Calculated properties

Calculations on MnS₂ (manganese disulfide) (P3̄m1, No. 164) (+3.6% equibiaxial strain in (0001), other strain components zero) with PBEsol+DMFT yield a calculated E_gap of 0.00 eV. Experimentally, unstrained MnS2 (Pa-3) has a band gap of 2.0 eV (approximate value quoted from Zhou et al.).

With HSE, we obtain for NbRe₂Se₂Te₄ (P3m1, No. 156) a calculated E_gap of 0.00 eV.